Task: estimate the r²SCAN result for tetragonal barium metatitanate [P4mm] (ε_biax = +0.8% in the (110) plane).
Answer: average volume per atom 13.1 A^3/atom
In experiments on unstrained BaTiO3 (P4mm), the volume is 12.81 Å³/atom (298 K, diffraction).